Formula & Space group & System & experiment & Functional & Mean atomic volume [Å^3/atom] \\
\hline
3C-SiC & F$\bar{4}$3m & +0.5% biaxial strain in the (111) plane & unstrained SiC (F-43m): volume = 10.35 Å³/atom (diffraction) & GFN1-xTB (tight binding) & 11.4 \\
GaNbZr & I4/mmm & - & - & r²SCAN+SOC & 18.9 \\
Al$_4$InP$_4$Sb & R3m & +3% uniaxial strain along [11-20] & - & PET-OMat-S (machine-learned potential) & 23.9 \\
AuGeAs2 & C2/m & at 5 GPa & - & AM05 & 18.5 \\
GeC & P$\bar{6}$m2 & -3% biaxial strain in the (0001) plane & - & r2SCAN & 11.5 \\
Cd$_3$PbTe$_4$ & Cm & - & - & vdW-DF3-opt2 & 35.3 \\
CrTe$_2$ & Pa$\bar{3}$ & - & - & r2SCAN & 25.3 \\
Cd2HgZnSe3S & Pmm2 & -2.4% biaxial strain in the (001) plane & - & PET-MAD-S 1.6 (machine-learned potential) & 25.9 \\
2H-WSe$_2$ & - & - & volume = 20.26 Å³/atom (diffraction) & rev-vdW-DF2 & 20.6 \\
Al$_3$Rh$_2$Ta & P4/mmm & - & - & r²SCAN-L & 14.4 \\
SnCu$_4$As$_{10}$ & R3m & - & - & PET-OMat-S (machine-learned potential) & 23.2 \\
HgCd$_2$MgTe$_4$ & Amm2 & - & - & r²SCAN+D3(BJ) & 34.3 \\